First-principles data

At the optB86b-vdW level, geversite (platinum diantimonide) shows an orientation-averaged shear modulus G of 58.1 GPa, an isotropic modulus of elasticity E of 148 GPa, a ν (polycrystalline) of 0.277, a C11 of 220 GPa, a C12 of 55.8 GPa and a C13 of 55.8 GPa. When it is measured, the C11 is 260 GPa (pyrite, single crystal, 298 K, ultrasonic pulse-echo) and the C12 is 68 GPa (pyrite, single crystal, 298 K, ultrasonic pulse-echo).
At the DFT-r2SCAN level, orthorhombic cesium lead bromide shows an orientation-averaged shear modulus G of 7.04 GPa, an isotropic modulus of elasticity E of 18.8 GPa, a ν (polycrystalline) of 0.335, a C11 of 29.2 GPa, a C12 of 12.0 GPa and a C13 of 17.8 GPa. As measured, it has a Young's modulus of 15.8 GPa.
At the rev-vdW-DF2 level, MnCuO2 in C2/m, no. 12 shows an orientation-averaged shear modulus G of 40.9 GPa, an isotropic modulus of elasticity E of 110 GPa, a ν (polycrystalline) of 0.342, a C11 of 110 GPa, a C12 of 53.7 GPa and a C13 of 84.4 GPa.
At the DFT-r2SCAN level, copper(II) metaarsenite in P4_2/mbc, no. 135 shows an orientation-averaged shear modulus G of 17.2 GPa, an isotropic modulus of elasticity E of 44.3 GPa, a ν (polycrystalline) of 0.286, a C11 of 34.8 GPa, a C12 of 26.7 GPa and a C13 of 17.2 GPa.
According to PBE+U, infinite-layer NiLaO2 has an orientation-averaged shear modulus G of 54.5 GPa, an isotropic modulus of elasticity E of 144 GPa, a ν (polycrystalline) of 0.321, a C11 of 278 GPa, a C12 of 121 GPa and a C13 of 48.9 GPa.
According to rev-vdW-DF2, cubic Laves phase lanthanum dialuminide in Fd-3m, no. 227 has an orientation-averaged shear modulus G of 46.0 GPa, an isotropic modulus of elasticity E of 113 GPa, a ν (polycrystalline) of 0.228, a C11 of 142 GPa, a C12 of 33.0 GPa and a C13 of 33.0 GPa. In the lab, it shows a C11 of 144 GPa.
At the RPBE level, zinc-blende ZnTe shows an orientation-averaged shear modulus G of 21.3 GPa, an isotropic modulus of elasticity E of 53.7 GPa, a ν (polycrystalline) of 0.264, a C11 of 57.0 GPa, a C12 of 28.3 GPa and a C13 of 28.3 GPa. In experiments on ZnTe (F-43m), the shear modulus is 23.5 GPa, the Young's modulus is 61 GPa (literature aggregate value), the Poisson's ratio is 0.3 (isotropic average of measured elastic constants), the C11 is 71.34 GPa (cubic, single crystal, 298 K) and the C12 is 40.7 GPa (cubic).
According to BLYP, perovskite strontium germanate has an orientation-averaged shear modulus G of 105 GPa, an isotropic modulus of elasticity E of 253 GPa, a ν (polycrystalline) of 0.201, a C11 of 243 GPa, a C12 of 90.0 GPa and a C13 of 90.0 GPa.